DFT results

GaRhLi2 (space group F-43m), (110) facet, 8.4-Å-thick slab | PBEsol | nearest-neighbor distance averaged over all atoms 2.493 Å | film thickness (nucleus to nucleus) 7.410 Å | shortest interatomic distance d_min 2.425 Å
Pb3SnF8 (space group Pm-3m) | PBEsol | polycrystalline transverse sound velocity 1.792 km/s | elastic-constant Debye temperature TD 234.5 K
Hf4Se3S5 (space group Cm), sheet, 1 layer | PET-OMat-S (machine-learned potential) (remark: doubtful: it includes the strain energy of another functional's geometry) | ΔHf -1.5 eV/atom
Ga3In3Sb2As4 (space group Cm), (010) facet, 12.8-Å-thick slab | PBEsol | electron affinity χ 4.1 eV
B20 MnSi (space group P213), (001) surface, 8.9 Å film | PBEsol | surface energy 2.5 J m-2
α-quartz SiO2, (0001) facet, 9.2-Å-thick slab | PBE0@PBE | electron affinity χ 3.9 eV [experiment: SiO2 (amorphous): electron affinity = 0.9 eV (298 K)]
CrBr3 (space group R-3), sheet, 2 layers | r²SCAN+rVV10 | nearest-neighbor distance averaged over all atoms 2.504 Å | thickness excluding van der Waals radii 9.016 Å | average layer-to-layer distance 6.144 Å
Bi2SbTe3 (space group P3m1), neutral vacancy on the Te sublattice (V_Te) (site 3 of 6), pure-element reservoirs, 36-atom supercell | PET-OMat-S+D3(BJ) (machine-learned potential) | ΔEf 1.6 eV
tetragonal LaOCl, (100) facet, 4.1-Å-thick slab | PBEsol | surface energy 0.5 J m-2
orthorhombic AlCsH4 | AM05 | calculated maximum gap around the Fermi energy 4.972 eV | calculated energy gap between occupied and unoccupied states 4.972 eV
Ni3Fe2Ru (space group P4/mmm) | PBEsol | cell parameter a 2.501 Å | c-axis length 10.77 Å | density 9.577 g/cm³ | nearest-neighbor distance averaged over all atoms 2.491 Å | shortest interatomic distance d_min 2.480 Å
RuReB4 (space group P-6m2), neutral vacancy on the Re sublattice (V_Re), pure-element reservoirs, 24-atom supercell | PET-OMat-S (machine-learned potential) | ΔEf 5.9 eV
TiSi3C4 (space group P3m1), (11-20) surface, 6.3 Å film | PBEsol | ionization potential (IP) 5.0 eV
Hg5Se2Te3 (space group C2) | PBE | atomic volume 34 A^3/atom
InS (space group C2/m), sheet, 1 layer | HSE06@PBE | ionization potential (IP) 6.2 eV
bulk Janus 2H-MoSSe, S-site Sb (Sb_S), substituted fraction x = 1/8 | PBE+D3(BJ) | calculated maximum gap around the Fermi energy 0.465 eV | calculated energy gap between occupied and unoccupied states 0.000 eV [experiment: MoSSe (P3m1): band gap = 1.96 eV (film, 1 layer, 13 K, scanning tunnelling spectroscopy)]
SnGe5N8 (space group R-3m), O substituting for N (next to 4 Ge), 1 in 16 | PBE | cell parameter a 5.982 Å | c-axis length 14.94 Å | mean dopant–neighbour distance over the 4 closest atoms 2.130 Å | volumetric strain based on volume per atom 1.734 %
CoRh (space group R-3m), neutral Co-on-Rh antisite defect (Co_Rh), 32-atom simulation cell, Rh-rich chemical potentials | SevenNet-0 (machine-learned potential) | ΔEf -0.3 eV
ScSbSeTe2, sheet | HSE06 | electron affinity χ 4.4 eV
TiVCN (space group R3m), (11-20) facet, 8.8-Å-thick slab | LDA (remark: doubtful: it includes the strain energy of another functional's geometry) | surface energy 3.3 J m-2
Ca4Se3O (space group Pm-3m) | PBEsol | polycrystalline transverse sound velocity 3.234 km/s | elastic-constant Debye temperature TD 374.9 K
Ag8SO3 (space group F-43m) | SevenNet-l3i5 (machine-learned potential) | ΔHf 0.0 eV/atom
RuO2 (space group P42/mnm), Sb substituting for Ru, 1 in 8 | r2SCAN (remark: doubtful: it includes the strain energy of another functional's geometry) | ΔE_sub -1.0 eV
HfGeO4 (space group Cmmm), neutral Ge-on-Hf antisite defect (Ge_Hf), -0.8% biaxial epitaxial strain on (010) (ordered-phase indexing), 24-atom simulation cell | HSEsol | calculated maximum gap around the Fermi energy 3.448 eV | calculated energy gap between occupied and unoccupied states 3.448 eV
ZrS2 (space group P63mc), 2D form, 2L | HSE06@PBE | ionization potential (IP) 6.9 eV [experiment: ZrS2 (P-3m1): ionisation energy = 6.9 eV (single crystal, (001) face, photoemission threshold)]
ordered In0.2Al0.8Sb (space group R3m), (11-20) facet, 6.7-Å-thick slab | revPBE | electron affinity χ 4.5 eV
L10 PtNi (space group P4/mmm), (110) facet, 9.6-Å-thick slab | PBE | DOS within ~0.2 eV of EF 1.573 states/eV per atom | near-EF spin polarization -56.24 % | maximum site-projected spin moment 0.815 Bohr magnetons
Pb6S5Se (space group C2/m) | PET-OMat-S (machine-learned potential) | atomic volume 28 A^3/atom
WTaC2 (space group C2/m), (010) facet, 4.7-Å-thick slab | PBEsol | nearest-neighbor distance averaged over all atoms 2.123 Å | film thickness (nucleus to nucleus) 3.210 Å | shortest interatomic distance d_min 2.064 Å
InAlAsBi (space group R3m), (11-20) facet, 15.6-Å-thick slab | PBE | ionization potential (IP) 4.5 eV
PtZrS2Se2, S-site I (I_S) (next to 1 Pt and 2 Zr) in a sheet, 25% I doping | LDA (remark: doubtful) | workfunction 5.5 eV
ordered Hf0.8Zr0.2N (space group R-3m), neutral vacancy on the Hf sublattice (V_Hf) (site 1 of 2), cell size N_atoms = 30 | PBE | mean outward NN displacement Δr around the defect 0.084 Å | maximum host-atom displacement 0.092 Å